Relaxed structures from a DFT study of Nb on Zr's site in ZrO2 (P42/nmc)

They can include metastable forms and reference structures, such as a clean host or a free molecule. Learned potentials proposed many of the starting structures, and made any amorphous part.

A periodic cell (NbO40Zr19, charge -3), relaxed in r2SCAN with forces of up to 0.17 eV/Å left:
60
Lattice="3.6008 7.2017 -5.2272 3.6008 7.2017 5.2272 7.2017 -3.6008 -5.2272" pbc="T T T"
O 9.925 2.742 -8.049
O 8.048 4.448 -7.494
Zr 9.997 4.545 -6.657
Zr 6.316 4.528 -6.392
O 9.434 6.332 -5.712
O 6.207 2.632 -5.554
O 9.788 2.814 -5.452
O 6.302 6.376 -5.409
O 13.517 9.745 -5.444
O 11.36 4.82 -5.09
O 11.581 8.015 -4.962
O 8.06 8.249 -4.991
O 8.184 0.963 -4.892
O 4.572 4.483 -4.91
O 7.831 4.494 -4.757
Zr 8.085 -0.93 -4.05
Zr 4.537 2.596 -4.003
Zr 8.054 6.421 -3.954
Zr 4.516 6.264 -3.865
Zr 11.703 9.848 -3.916
Zr 8.043 9.98 -3.854
Zr 8.226 2.716 -3.811
Zr 11.818 6.338 -3.799
O 6.337 -0.897 -2.964
O 9.867 6.443 -3.049
O 6.232 10.163 -2.989
O 6.263 2.713 -2.885
O 9.893 9.733 -2.95
O 2.786 2.717 -2.839
O 10.027 2.698 -2.826
O 6.263 6.194 -2.786
O 4.582 8.187 -2.469
O 4.485 0.879 -2.397
O 4.42 4.501 -2.368
O 7.931 8.081 -2.364
O 8.078 1.032 -2.275
O 11.742 8.11 -2.334
O 8.14 4.422 -2.196
O 8.173 11.485 -2.244
Zr 6.193 4.473 -1.407
Zr 9.744 8.071 -1.417
Zr 6.344 11.614 -1.366
Zr 2.689 0.917 -1.343
Zr 6.286 0.945 -1.285
Zr 9.933 4.357 -1.24
Zr 2.664 4.587 -1.217
Nb 6.062 7.899 -0.974
O 10.155 6.295 -0.465
O 2.598 2.703 -0.31
O 6.427 2.775 -0.26
O 6.34 9.852 -0.226
O 6.619 6.018 -0.131
O 0.875 0.814 0.211
O 4.448 4.517 0.217
O 8.211 7.978 0.24
O 8.514 4.46 0.471
Zr 4.691 6.512 1.013
Zr 8.015 6.247 1.429
O 6.255 6.256 2.504
O 4.523 8.209 2.808

A periodic cell (NbO40Zr19, charge -2, atomic moments summing to 0.9 μB), relaxed in r2SCAN with forces of up to 0.19 eV/Å left:
60
Lattice="3.6008 7.2017 -5.2272 3.6008 7.2017 5.2272 7.2017 -3.6008 -5.2272" pbc="T T T"
O 9.897 2.813 -8.007
O 8.171 4.763 -7.272
Zr 10.192 4.55 -6.628
Zr 6.372 4.546 -6.4
O 6.187 2.682 -5.504
O 9.797 6.285 -5.408
O 6.267 6.41 -5.434
O 13.524 9.761 -5.433
O 9.723 2.916 -5.346
O 8.05 1.028 -4.978
O 4.537 4.518 -4.991
O 11.733 7.953 -5.008
O 8.036 8.254 -5.036
O 7.74 4.563 -4.626
Zr 8.145 -0.886 -4.06
Zr 4.443 2.635 -4.057
Zr 8.009 6.482 -3.974
Zr 11.765 9.734 -3.979
Zr 4.493 6.278 -3.923
Zr 8.093 2.749 -3.763
Zr 11.519 6.251 -3.825
Zr 8.252 9.957 -3.83
O 6.353 10.327 -3.22
O 6.412 -0.843 -2.836
O 9.962 2.632 -2.843
O 6.177 2.667 -2.842
O 6.294 6.171 -2.785
O 9.724 6.3 -2.806
O 10.048 9.901 -2.814
O 4.275 4.338 -2.482
O 4.723 8.324 -2.506
O 11.733 8.016 -2.412
O 8.026 8.213 -2.44
O 8.253 11.703 -2.394
O 4.512 0.826 -2.35
O 8.079 1.023 -2.311
O 8.034 4.229 -2.033
Zr 2.629 0.958 -1.428
Zr 6.044 4.472 -1.396
Zr 6.382 11.608 -1.434
Zr 6.298 0.906 -1.329
Zr 9.837 8.089 -1.278
Zr 9.843 4.416 -1.171
Zr 2.639 4.745 -1.195
Nb 6.287 7.818 -1.185
O 2.411 2.767 -0.565
O 6.564 9.791 -0.591
O 10.029 6.302 -0.279
O 6.379 2.732 -0.178
O 6.492 6.033 -0.067
O 0.84 0.841 0.233
O 4.37 4.477 0.169
O 8.171 7.958 0.226
O 4.585 8.16 0.196
O 8.477 4.428 0.6
Zr 4.521 6.316 1.25
Zr 8.109 6.24 1.456
O 6.233 9.554 2.033
O 6.254 6.389 2.402
O 4.364 8.111 2.837

A periodic cell (NbO40Zr19, charge -3), relaxed in r2SCAN with forces of up to 0.23 eV/Å left:
60
Lattice="3.6008 7.2017 -5.2272 3.6008 7.2017 5.2272 7.2017 -3.6008 -5.2272" pbc="T T T"
O 9.827 2.189 -8.449
O 8.157 4.386 -7.645
Zr 6.34 4.472 -6.499
Zr 9.84 4.732 -6.382
O 9.614 2.721 -5.805
O 13.725 9.824 -5.753
O 6.459 2.675 -5.539
O 6.254 6.26 -5.451
O 9.753 6.525 -5.329
O 11.807 8.065 -5.065
O 8.086 0.739 -4.995
O 4.58 4.355 -4.974
O 8.087 4.582 -4.961
O 7.785 8.145 -4.622
Zr 8.173 2.583 -4.096
Zr 4.439 6.273 -4.052
Zr 11.691 6.29 -3.914
Zr 11.558 9.809 -3.858
Zr 8.039 6.325 -3.755
Zr 4.514 2.639 -3.733
Zr 8.244 -1.141 -3.576
O 9.965 3.052 -3.214
O 6.455 2.683 -2.88
O 2.63 2.739 -2.805
O 6.151 6.213 -2.822
O 9.932 6.216 -2.836
O 9.782 9.921 -2.832
O 6.273 -0.812 -2.719
O 6.584 9.954 -2.702
O 8.352 1.038 -2.463
O 4.092 7.74 -2.494
O 11.533 8.056 -2.4
O 8.155 11.924 -2.368
O 4.518 4.311 -2.279
O 8.076 4.631 -2.285
O 4.574 1.186 -2.021
O 7.992 7.828 -2.02
Nb 5.978 8.238 -1.542
Zr 6.558 0.95 -1.432
Zr 9.958 4.413 -1.437
Zr 2.584 4.494 -1.395
Zr 6.291 4.606 -1.285
Zr 6.401 11.421 -1.17
Zr 2.764 0.933 -1.147
Zr 9.819 7.953 -1.138
O 6.242 2.643 -0.211
O 2.789 2.778 -0.201
O 9.807 6.104 -0.23
O 6.385 6.378 -0.157
O 6.481 9.676 -0.052
O 0.969 0.903 0.21
O 8.056 4.334 0.242
O 4.508 4.681 0.232
O 4.377 8.119 0.168
O 8.524 8.043 0.632
Zr 4.513 2.87 1.182
Zr 8.183 6.137 1.234
Zr 4.721 6.397 1.394
O 6.505 6.383 2.451
O 4.626 8.1 2.835

A periodic cell (NbO96Zr47, charge -3), relaxed in r2SCAN:
144
Lattice="0 -7.2017 10.4544 7.2017 -10.8025 0 7.2017 10.8025 0" pbc="T T T"
O 0.865 0.914 0.237
O 4.486 -6.27 0.275
O 8.115 -6.258 0.256
O 4.444 -2.664 0.319
O 8.143 -2.715 0.258
O 11.723 -2.709 0.293
O 4.523 0.873 0.285
O 8.138 0.895 0.285
O 11.705 0.914 0.281
O 4.524 4.475 0.312
O 8.099 4.485 0.286
O 8.086 8.117 0.254
Zr 8.099 -8.089 1.286
Zr 4.465 -4.469 1.31
Zr 8.078 -4.489 1.338
Zr 11.667 -4.533 1.328
Zr 0.853 -0.87 1.278
Zr 8.065 -0.904 1.315
Zr 11.653 -0.889 1.319
Zr 4.446 2.661 1.342
Zr 8.074 2.683 1.334
Zr 11.655 2.726 1.297
Zr 8.043 6.306 1.289
Zr 4.402 -0.875 1.389
O 6.272 -8.08 2.272
O 9.872 -7.868 2.281
O 2.648 -4.457 2.334
O 6.264 -4.469 2.322
O 6.25 -0.89 2.313
O 9.868 -0.904 2.331
O 13.49 -0.85 2.332
O 6.257 2.69 2.347
O 9.878 2.712 2.333
O 6.266 6.237 2.324
O 9.878 -4.505 2.362
O 2.594 -0.972 2.402
O 8.125 -9.793 2.799
O 0.77 -2.765 2.803
O 8.042 -6.267 2.885
O 4.447 -6.25 2.865
O 8.078 -2.706 2.884
O 11.678 -2.69 2.888
O 4.37 0.884 2.906
O 8.062 0.907 2.896
O 11.648 0.888 2.884
O 4.489 4.528 2.94
O 8.089 4.502 2.893
O 4.463 -2.701 2.962
Zr 6.325 -9.896 3.834
Zr 2.539 -2.691 3.839
Zr 9.861 -6.392 3.917
Zr 6.243 -6.312 3.89
Zr 9.869 -2.738 3.941
Zr 13.448 -2.664 3.946
Zr 6.176 0.895 3.881
Zr 6.289 4.519 3.926
Zr 2.679 -6.247 3.954
Zr 6.269 -2.71 3.97
Zr 9.865 0.897 3.954
Nb 9.621 -10.093 4.253
O 5.916 -8.073 4.791
O 6.131 -11.681 4.931
O 6.385 -4.566 4.944
O 13.453 -4.481 4.935
O 6.463 -0.876 4.907
O 9.811 -0.935 4.908
O 6.358 2.705 4.942
O 9.866 2.753 4.932
O 9.918 -8.177 5.013
O 9.888 -4.561 4.952
O 2.726 -4.415 4.971
O 3.082 -1.119 5.038
O 7.713 -9.666 5.419
O 0.858 -2.663 5.409
O 8.081 -6.391 5.482
O 11.719 -6.34 5.522
O 4.419 -6.238 5.515
O 8.134 -2.749 5.523
O 11.645 -2.71 5.518
O 4.658 0.877 5.521
O 8.115 4.564 5.504
O 4.312 -9.925 5.565
O 8.203 0.932 5.552
O 4.867 -2.736 5.651
Zr 8.346 -11.522 6.256
Zr 4.545 -8.099 6.486
Zr 11.782 -8.149 6.51
Zr 8.139 -4.556 6.5
Zr 11.727 -4.526 6.53
Zr 0.955 -4.416 6.535
Zr 8.154 -0.897 6.503
Zr 8.152 2.735 6.514
Zr 8.287 -8.11 6.621
Zr 4.571 -4.498 6.57
Zr 4.525 -0.914 6.605
Zr 11.813 -0.897 6.564
O 6.353 -8.097 7.489
O 13.538 -4.498 7.519
O 6.41 -11.678 7.559
O 2.733 -8.084 7.576
O 10.057 -8.037 7.647
O 6.372 -4.556 7.591
O 2.763 -4.528 7.566
O 9.925 -4.504 7.563
O 6.378 -0.896 7.581
O 9.946 -0.903 7.567
O 6.343 2.708 7.567
O 9.953 -11.76 7.681
O 8.16 -13.654 8.132
O 4.558 -9.894 8.149
O 8.221 -9.83 8.071
O 8.173 -6.351 8.122
O 0.937 -6.289 8.099
O 4.551 -6.323 8.136
O 11.761 -6.216 8.137
O 8.143 -2.715 8.126
O 11.754 -2.69 8.113
O 4.552 0.872 8.125
O 8.149 0.917 8.125
O 4.552 -2.735 8.18
Zr 6.373 -13.456 9.106
Zr 2.75 -9.891 9.145
Zr 6.402 -9.914 9.081
Zr 2.737 -6.31 9.119
Zr 6.356 -6.328 9.143
Zr 13.556 -6.268 9.139
Zr 9.944 -2.684 9.128
Zr 6.37 0.896 9.146
Zr 9.983 -9.934 9.18
Zr 9.98 -6.302 9.169
Zr 2.726 -2.696 9.163
Zr 6.367 -2.723 9.165
O 6.308 -15.266 10.138
O 6.381 -8.128 10.14
O 6.292 -11.671 10.174
O 9.955 -11.712 10.232
O 2.676 -8.081 10.209
O 9.945 -8.111 10.203
O 13.502 -8.091 10.166
O 2.703 -4.533 10.182
O 6.336 -4.531 10.184
O 9.926 -4.484 10.174
O 6.327 -0.908 10.179
O 9.888 -0.889 10.173

A periodic cell (NbO96Zr47, charge -2, atomic moments summing to 0.9 μB), relaxed in r2SCAN:
144
Lattice="0 -7.2017 10.4544 7.2017 -10.8025 0 7.2017 10.8025 0" pbc="T T T"
O 0.889 0.907 0.227
O 4.499 -6.284 0.298
O 8.109 -6.267 0.283
O 4.482 -2.688 0.307
O 8.109 -2.686 0.292
O 11.7 -2.686 0.299
O 4.492 0.903 0.268
O 8.1 0.907 0.303
O 11.702 0.915 0.302
O 4.492 4.507 0.308
O 8.089 4.492 0.286
O 8.093 8.125 0.272
Zr 8.101 -8.106 1.309
Zr 4.49 -4.487 1.339
Zr 8.095 -4.488 1.345
Zr 11.688 -4.497 1.342
Zr 0.9 -0.862 1.326
Zr 4.489 -0.88 1.34
Zr 8.094 -0.891 1.347
Zr 11.684 -0.884 1.336
Zr 4.479 2.684 1.341
Zr 8.095 2.708 1.34
Zr 11.701 2.714 1.339
Zr 8.094 6.321 1.318
O 6.296 -8.02 2.334
O 2.702 -4.54 2.342
O 6.284 6.26 2.342
O 9.89 -8.016 2.369
O 6.289 -4.463 2.357
O 9.893 -4.455 2.362
O 2.681 -0.932 2.392
O 6.286 -0.885 2.351
O 9.899 -0.874 2.356
O 13.506 -0.908 2.368
O 6.286 2.732 2.35
O 9.903 2.705 2.357
O 8.083 -9.792 2.747
O 0.89 -2.833 2.838
O 4.488 0.925 2.85
O 4.492 -6.285 2.911
O 8.09 -6.252 2.914
O 4.476 -2.686 2.933
O 8.091 -2.67 2.916
O 11.703 -2.686 2.921
O 8.089 0.921 2.917
O 11.722 0.915 2.919
O 4.482 4.535 2.928
O 8.098 4.499 2.904
Zr 6.384 -9.969 3.909
Zr 6.289 -6.339 3.941
Zr 2.691 -6.248 3.937
Zr 2.631 -2.606 3.944
Zr 13.539 -2.636 3.933
Nb 2.642 0.857 3.931
Zr 6.256 0.915 3.925
Zr 6.295 4.54 3.932
Zr 9.887 -6.358 3.952
Zr 6.277 -2.71 3.953
Zr 9.904 -2.721 3.954
Zr 9.911 0.92 3.955
O 6.091 -11.694 5.029
O 6.246 -8.131 4.957
O 9.903 -8.107 5.034
O 6.319 -4.519 4.969
O 9.858 -4.536 4.974
O 13.484 -4.466 4.97
O 2.699 -4.45 4.973
O 6.335 -0.888 4.955
O 9.865 -0.904 4.955
O 6.335 2.726 4.958
O 9.864 2.746 4.962
O 2.813 -0.91 5.108
O 8.041 -9.903 5.475
O 4.485 -6.286 5.513
O 8.064 -6.331 5.529
O 11.712 -6.301 5.527
O 0.867 -2.673 5.494
O 8.093 -2.71 5.534
O 11.596 -2.72 5.548
O 4.59 0.915 5.511
O 8.119 0.917 5.533
O 8.094 4.545 5.511
O 4.361 -9.882 5.565
O 4.59 -2.699 5.551
Zr 8.127 -11.682 6.536
Zr 4.495 -8.095 6.538
Zr 11.69 -8.11 6.537
Zr 0.895 -4.482 6.549
Zr 4.499 -4.492 6.545
Zr 8.093 -4.51 6.543
Zr 11.691 -4.503 6.548
Zr 8.093 -0.89 6.532
Zr 8.093 2.72 6.529
Zr 8.117 -8.115 6.55
Zr 4.49 -0.885 6.56
Zr 11.69 -0.898 6.561
O 6.31 -11.687 7.595
O 9.894 -11.692 7.636
O 2.692 -8.08 7.591
O 6.296 -8.105 7.576
O 9.904 -8.101 7.61
O 2.701 -4.491 7.583
O 6.294 -4.508 7.587
O 9.895 -4.496 7.587
O 13.492 -4.482 7.578
O 6.318 -0.887 7.594
O 9.866 -0.89 7.599
O 6.294 2.727 7.581
O 8.103 -13.506 8.122
O 8.108 -9.886 8.121
O 0.893 -6.273 8.103
O 4.498 -6.3 8.126
O 8.102 -6.303 8.14
O 11.692 -6.284 8.146
O 8.091 -2.719 8.137
O 11.697 -2.67 8.148
O 4.499 0.907 8.131
O 8.094 0.944 8.129
O 4.495 -9.897 8.154
O 4.496 -2.685 8.152
Zr 2.692 -6.297 9.147
Zr 6.303 -13.479 9.163
Zr 2.685 -9.888 9.167
Zr 6.301 -9.895 9.16
Zr 9.906 -9.892 9.179
Zr 6.294 -6.293 9.161
Zr 9.901 -6.287 9.173
Zr 13.504 -6.292 9.153
Zr 2.695 -2.678 9.184
Zr 6.302 -2.694 9.176
Zr 9.886 -2.689 9.166
Zr 6.309 0.915 9.168
O 6.305 -15.288 10.183
O 6.298 -11.685 10.203
O 9.914 -11.688 10.217
O 2.693 -8.085 10.213
O 6.3 -8.096 10.196
O 9.911 -8.088 10.212
O 13.492 -8.085 10.202
O 2.692 -4.5 10.203
O 6.291 -4.503 10.195
O 9.902 -4.488 10.199
O 6.303 -0.887 10.195
O 9.878 -0.888 10.196

A periodic cell (NbO96Zr47, charge -3), relaxed in r2SCAN:
144
Lattice="0 -7.2017 10.4544 7.2017 -10.8025 0 7.2017 10.8025 0" pbc="T T T"
O 0.86 0.831 0.141
O 4.63 0.773 0.214
O 8.107 8.05 0.209
O 8.104 -6.472 0.251
O 4.47 -6.341 0.289
O 4.553 -2.752 0.252
O 8.122 -2.8 0.257
O 11.615 -2.771 0.256
O 11.612 0.828 0.28
O 8.097 0.871 0.275
O 4.534 4.448 0.316
O 8.1 4.482 0.257
Zr 8.106 -4.68 1.243
Zr 4.537 2.548 1.234
Zr 4.501 -4.553 1.294
Zr 4.479 -0.981 1.296
Zr 8.079 -0.977 1.277
Zr 11.66 -0.98 1.284
Zr 0.886 -0.931 1.259
Zr 11.743 2.639 1.297
Zr 8.115 2.674 1.305
Zr 8.134 6.285 1.29
Zr 11.696 -4.564 1.355
Zr 8.262 -8.373 1.577
O 13.452 -1.251 2.168
O 2.725 -4.591 2.292
O 6.298 -4.487 2.3
O 9.848 -4.453 2.303
O 2.711 -0.96 2.314
O 6.268 -0.874 2.304
O 9.88 -0.925 2.322
O 9.927 2.641 2.304
O 6.29 2.748 2.318
O 6.363 6.355 2.3
O 6.303 -8.113 2.409
O 10.115 -7.714 2.368
O 7.871 -10.288 2.81
O 4.517 -6.304 2.894
O 8.088 -6.201 2.885
O 11.657 -2.78 2.908
O 0.967 -2.741 2.882
O 4.491 -2.7 2.879
O 8.068 -2.63 2.886
O 11.73 0.818 2.865
O 8.089 0.914 2.874
O 4.459 0.959 2.85
O 8.13 4.488 2.864
O 11.759 -5.996 3.01
Nb 2.511 1.194 3.558
Zr 13.511 -2.651 3.846
Zr 6.316 -6.254 3.882
Zr 9.909 -6.33 3.947
Zr 2.715 -6.211 3.931
Zr 6.294 -2.68 3.89
Zr 9.87 -2.71 3.898
Zr 6.258 0.938 3.903
Zr 9.89 0.917 3.882
Zr 6.344 4.571 3.905
Zr 6.265 -9.751 3.981
Zr 2.7 -2.488 3.96
O 6.257 -11.661 4.867
O 6.261 -4.474 4.938
O 2.688 -4.39 4.926
O 6.378 -0.9 4.9
O 9.914 -0.896 4.924
O 2.703 -0.701 4.94
O 9.909 2.721 4.903
O 6.413 2.77 4.902
O 10.014 -8.12 5.022
O 6.18 -7.974 5.013
O 9.912 -4.48 4.972
O 13.591 -4.448 4.953
O 7.992 -9.779 5.428
O 4.501 -9.86 5.498
O 8.124 -6.288 5.484
O 11.766 -6.273 5.532
O 4.385 -6.227 5.522
O 8.107 -2.709 5.497
O 11.735 -2.69 5.497
O 0.936 -2.588 5.488
O 4.482 -2.618 5.502
O 8.135 0.912 5.478
O 8.184 4.56 5.477
O 4.8 0.951 5.563
Zr 8.149 -11.57 6.453
Zr 8.138 -8.052 6.546
Zr 11.697 -8.075 6.532
Zr 4.503 -8.037 6.527
Zr 8.131 -4.48 6.541
Zr 11.72 -4.469 6.521
Zr 0.92 -4.418 6.481
Zr 4.494 -4.428 6.527
Zr 8.096 -0.884 6.498
Zr 11.734 -0.881 6.492
Zr 4.478 -0.803 6.503
Zr 8.097 2.739 6.461
O 6.339 -11.648 7.496
O 2.68 -8.121 7.543
O 6.302 -4.5 7.534
O 13.53 -4.497 7.549
O 6.29 -0.923 7.537
O 9.916 -0.897 7.527
O 6.327 2.707 7.529
O 9.898 -11.667 7.55
O 6.318 -8.081 7.558
O 9.913 -8.074 7.589
O 2.698 -4.516 7.572
O 9.927 -4.469 7.563
O 0.905 -6.31 8.044
O 8.119 -13.543 8.101
O 4.514 -9.9 8.107
O 8.125 -9.884 8.07
O 4.503 -6.335 8.105
O 8.125 -6.283 8.101
O 11.704 -6.304 8.119
O 4.479 -2.743 8.141
O 8.107 -2.709 8.106
O 11.737 -2.686 8.114
O 4.488 0.899 8.117
O 8.094 0.858 8.076
Zr 2.694 -9.953 9.094
Zr 6.325 -9.987 9.118
Zr 2.67 -6.379 9.105
Zr 6.316 -6.378 9.136
Zr 13.534 -6.352 9.111
Zr 6.29 -2.733 9.146
Zr 9.925 -2.74 9.13
Zr 6.305 0.848 9.12
Zr 6.345 -13.626 9.162
Zr 9.899 -9.994 9.178
Zr 9.923 -6.351 9.171
Zr 2.678 -2.836 9.195
O 6.121 -15.389 10.146
O 6.328 -11.791 10.13
O 6.408 -8.186 10.138
O 13.447 -8.15 10.112
O 6.312 -4.546 10.147
O 9.929 -0.922 10.139
O 9.87 -11.816 10.162
O 2.73 -8.156 10.158
O 9.842 -8.161 10.169
O 2.805 -4.634 10.206
O 9.883 -4.524 10.157
O 6.279 -0.928 10.154

A periodic cell (NbO40Zr19, charge -3), relaxed in r2SCAN with forces of up to 0.16 eV/Å left:
60
Lattice="3.6008 7.2017 -5.2272 3.6008 7.2017 5.2272 7.2017 -3.6008 -5.2272" pbc="T T T"
O 9.909 2.679 -8.001
O 8.116 4.557 -7.485
Zr 6.311 4.565 -6.453
Zr 9.858 4.398 -6.436
O 9.861 6.308 -5.559
O 6.375 2.763 -5.516
O 13.364 9.841 -5.478
O 9.83 2.604 -5.416
O 6.4 6.36 -5.412
O 8.174 8.203 -5.024
O 8.003 0.885 -4.939
O 4.527 4.547 -4.935
O 11.704 8.023 -4.924
O 8.174 4.502 -4.839
Zr 8.1 -0.935 -3.962
Zr 4.483 2.752 -3.968
Zr 11.719 6.225 -3.961
Zr 8.173 6.433 -3.996
Zr 8.142 9.914 -3.855
Zr 11.753 9.856 -3.944
Zr 8.13 2.671 -3.823
Zr 4.699 6.492 -3.593
O 6.289 -0.647 -2.982
O 6.262 2.552 -2.927
O 10.023 2.642 -2.866
O 2.686 2.697 -2.895
O 9.901 6.192 -2.926
O 9.945 9.845 -2.881
O 6.318 9.967 -2.905
O 6.592 5.907 -2.792
O 8.107 8.077 -2.406
O 4.296 8.415 -2.396
O 4.417 0.87 -2.329
O 8.169 0.962 -2.294
O 4.52 4.377 -2.297
O 11.706 8.049 -2.33
O 8.16 11.614 -2.297
O 8.145 4.115 -2.164
Nb 6.161 7.829 -1.664
Zr 6.298 0.925 -1.387
Zr 2.674 0.924 -1.284
Zr 9.932 4.398 -1.282
Zr 2.702 4.496 -1.346
Zr 6.338 4.546 -1.202
Zr 9.893 8.118 -1.249
Zr 6.344 11.598 -1.232
O 2.673 2.719 -0.267
O 6.407 2.687 -0.264
O 9.893 6.242 -0.342
O 6.307 9.798 -0.275
O 6.416 6.366 -0.177
O 0.872 0.874 0.193
O 4.402 8.028 0.222
O 4.581 4.501 0.297
O 8.347 8.142 0.311
O 8.101 4.517 0.389
Zr 4.548 6.298 1.319
Zr 8.104 6.383 1.319
O 6.282 6.265 2.416
O 4.536 8.093 2.835

A periodic cell (NbO96Zr47, charge -3), relaxed in r2SCAN with forces of up to 0.11 eV/Å left:
144
Lattice="0 -7.2017 10.4544 7.2017 -10.8025 0 7.2017 10.8025 0" pbc="T T T"
O 8.101 -6.273 0.234
O 4.442 -6.247 0.249
O 0.834 0.923 0.157
O 4.619 1.032 0.192
O 8.1 8.259 0.242
O 4.556 -2.658 0.331
O 8.103 -2.683 0.263
O 11.638 -2.68 0.312
O 8.099 0.919 0.285
O 11.614 0.965 0.286
O 4.524 4.528 0.277
O 8.114 4.603 0.27
Zr 4.552 -0.743 1.216
Zr 8.089 -8.11 1.262
Zr 8.137 -4.501 1.301
Zr 11.705 -4.469 1.318
Zr 8.12 -0.877 1.319
Zr 11.745 -0.848 1.307
Zr 4.475 2.755 1.322
Zr 8.084 2.782 1.273
Zr 11.665 2.772 1.285
Zr 8.108 6.478 1.254
Zr 4.496 -4.45 1.359
Zr 1.088 -0.655 1.599
O 6.248 -7.821 2.2
O 9.912 -8.048 2.334
O 2.649 -4.58 2.303
O 6.359 -4.588 2.301
O 9.927 -4.422 2.317
O 6.284 -0.971 2.33
O 9.923 -0.875 2.313
O 6.278 2.661 2.302
O 9.882 2.686 2.322
O 6.308 6.287 2.321
O 2.958 -1.301 2.379
O 13.519 -0.891 2.403
O 7.895 -9.54 2.832
O 4.475 0.853 2.838
O 4.456 -6.26 2.9
O 8.162 -6.282 2.889
O 0.906 -2.795 2.877
O 8.123 -2.713 2.88
O 11.729 -2.7 2.91
O 8.086 0.848 2.892
O 11.72 0.941 2.883
O 8.074 4.409 2.883
O 4.498 4.495 2.891
O 4.557 -3.059 3.041
Nb 2.54 0.601 3.557
Zr 6.313 -6.356 3.844
Zr 2.671 -6.29 3.901
Zr 6.341 -2.776 3.919
Zr 9.921 -2.796 3.937
Zr 13.538 -2.734 3.884
Zr 6.266 0.852 3.918
Zr 9.887 0.878 3.894
Zr 6.306 4.48 3.896
Zr 6.263 -10.034 3.984
Zr 9.902 -6.519 3.965
Zr 2.72 -2.652 3.972
O 6.247 -8.138 4.889
O 9.898 -4.618 4.929
O 13.496 -4.517 4.938
O 6.395 -0.983 4.927
O 9.906 -0.925 4.919
O 6.395 2.693 4.896
O 9.892 2.686 4.939
O 6.179 -11.814 5.015
O 9.915 -8.302 4.957
O 6.382 -4.567 4.958
O 2.682 -4.519 4.968
O 2.834 -0.862 5.032
O 7.984 -10.011 5.447
O 4.49 -9.935 5.524
O 8.142 -6.415 5.492
O 11.706 -6.387 5.492
O 4.495 -6.314 5.486
O 8.183 -2.767 5.505
O 11.59 -2.771 5.528
O 0.923 -2.686 5.478
O 8.124 0.869 5.495
O 8.104 4.506 5.485
O 4.542 -2.727 5.553
O 4.812 0.859 5.581
Zr 8.138 -8.224 6.476
Zr 11.684 -8.187 6.517
Zr 4.517 -8.112 6.516
Zr 8.121 -4.59 6.506
Zr 11.677 -4.576 6.518
Zr 0.907 -4.512 6.515
Zr 4.512 -4.538 6.52
Zr 11.682 -0.963 6.536
Zr 8.109 -0.949 6.492
Zr 8.106 2.677 6.483
Zr 8.108 -11.729 6.556
Zr 4.511 -0.916 6.553
O 6.323 -8.124 7.516
O 6.307 -4.528 7.542
O 13.489 -4.504 7.523
O 6.313 2.722 7.537
O 6.295 -11.696 7.574
O 9.901 -11.739 7.593
O 2.697 -8.072 7.568
O 9.9 -8.14 7.561
O 2.715 -4.48 7.569
O 9.91 -4.498 7.555
O 6.341 -0.913 7.564
O 9.883 -0.911 7.559
O 8.093 -13.519 8.093
O 4.483 -9.878 8.148
O 8.11 -9.926 8.092
O 0.906 -6.257 8.058
O 4.509 -6.305 8.087
O 8.122 -6.283 8.1
O 11.68 -6.288 8.108
O 4.521 -2.688 8.144
O 8.104 -2.713 8.102
O 11.698 -2.672 8.116
O 4.497 0.885 8.14
O 8.111 0.95 8.099
Zr 6.291 -13.467 9.146
Zr 2.685 -6.253 9.115
Zr 13.511 -6.277 9.116
Zr 6.323 -6.233 9.121
Zr 2.701 -2.676 9.136
Zr 6.335 -2.62 9.144
Zr 6.285 -9.887 9.153
Zr 9.902 -9.873 9.173
Zr 2.672 -9.789 9.182
Zr 9.901 -6.259 9.164
Zr 9.892 -2.619 9.153
Zr 6.333 0.989 9.155
O 6.253 -15.278 10.121
O 6.302 -8.06 10.142
O 13.279 -8.048 10.126
O 6.419 -4.429 10.134
O 6.298 -11.684 10.168
O 9.905 -11.698 10.177
O 9.874 -8.075 10.164
O 2.81 -7.992 10.213
O 2.699 -4.482 10.184
O 9.835 -4.442 10.153
O 6.303 -0.817 10.173
O 9.883 -0.798 10.162

A periodic cell (NbO40Zr19, charge -3), relaxed in r2SCAN with forces of up to 0.27 eV/Å left:
60
Lattice="3.6008 7.2017 -5.2272 3.6008 7.2017 5.2272 7.2017 -3.6008 -5.2272" pbc="T T T"
O 9.867 2.433 -8.386
O 8.11 4.393 -7.642
Zr 9.861 4.676 -6.496
Zr 6.32 4.533 -6.445
O 9.486 2.711 -5.787
O 13.753 9.925 -5.712
O 6.373 2.707 -5.51
O 6.221 6.36 -5.517
O 9.706 6.462 -5.436
O 11.775 8.142 -5.094
O 7.981 0.823 -4.973
O 8.024 4.616 -4.962
O 4.663 4.499 -4.914
O 7.802 8.173 -4.684
Zr 11.882 6.13 -4.235
Zr 8.137 2.717 -4.053
Zr 4.507 6.349 -4.014
Zr 8.128 -0.898 -3.893
Zr 8.017 10.046 -3.942
Zr 4.531 2.718 -3.789
Zr 8.098 6.37 -3.751
Zr 11.534 9.823 -3.842
O 9.945 2.824 -3.111
O 6.218 6.061 -2.896
O 9.966 6.281 -2.884
O 6.303 -0.842 -2.819
O 2.658 2.708 -2.834
O 6.403 2.784 -2.844
O 6.277 9.897 -2.768
O 9.736 9.863 -2.832
O 8.196 1.017 -2.461
O 4.388 7.963 -2.461
O 11.564 8.187 -2.377
O 8.126 11.808 -2.362
O 4.463 4.361 -2.266
O 8.142 4.543 -2.329
O 4.568 1.141 -2.093
O 7.935 7.883 -2.045
Zr 9.993 4.5 -1.475
Zr 6.467 0.952 -1.353
Zr 2.57 4.547 -1.439
Zr 6.296 4.535 -1.338
Zr 6.326 11.654 -1.279
Zr 2.759 1.005 -1.218
Zr 9.774 8.038 -1.241
Nb 5.929 8.242 -1.06
O 9.847 6.172 -0.252
O 6.201 2.657 -0.2
O 2.69 2.836 -0.202
O 6.343 6.383 -0.188
O 6.674 9.969 -0.2
O 0.971 0.991 0.216
O 8.013 4.387 0.233
O 4.067 7.862 0.181
O 4.508 4.621 0.261
O 8.391 8.071 0.555
Zr 8.156 6.171 1.226
Zr 4.704 6.337 1.404
O 6.488 6.32 2.434
O 4.617 8.056 2.796
